DFT results

orthorhombic YMoO₃ in Pnma; r2SCAN+U, by a search for non-collinear orders; M_tot (noncollinear) 0.00 μB per formula unit
spinel MnV₂O₄(100) slab; r²SCAN; surface energy γ 1.37 J m-2
CaPbAl4O8 in Imm2; AFQMC on cohesion (with the RPA's size correction); AFQMC cohesive energy 5.989 eV atom⁻¹; correlation share of E_coh 31 %
cubic PaC in Fm-3m; r²SCAN; shear modulus of elasticity 85 GPa; Young's modulus 220 GPa
LiGaO2 in Pna21; G0W0 with spin-orbit coupling; theoretical band gap 6.15 eV; vs measured: band gap 5.6 eV (orthorhombic)
LiNiPO4 in Cmcm; r2SCAN+U; atomic volume 9.6 A^3/atom; vs measured: LiNiPO4 (Pnma): volume 9.81 Å³/atom (diffraction)
rhombohedral Ca₂Ni₇ in R-3m; r²SCAN; shear modulus of elasticity 59 GPa; Young's modulus 152 GPa
orthorhombic C₄N₄S₃(011) slab in Pbcn; r2SCAN+rVV10; surface energy γ 0.19 J m-2
Pt3PbSnSe2 in R-3m, no spin; r2SCAN+rVV10; atomic volume 20.9 A^3/atom
Zn3BeTe4 in I-42m; r²SCAN; atomic volume 27.0 A^3/atom
orthorhombic Na₆CeO₅ in Cmcm; r²SCAN; theoretical band gap 2.57 eV
tetragonal Ba₂ZnN₂ in I4/mmm; r²SCAN; magnetization M 0.00 μ_B/atom
tetragonal Ag₂AlBS₄(110) slab in I-4; r²SCAN; surface energy γ 0.69 J m-2
ScFeSi2 in Cmce; r²SCAN (remark: the magnetic order is undecided); magnetization M 0.01 μ_B/atom
monoclinic Bi₂FeO₆ in C2/c; r²SCAN; magnetization M 0.00 μ_B/atom
Sr3Sc2O6 in R-3c; r²SCAN; formation enthalpy -3.38 eV atom⁻¹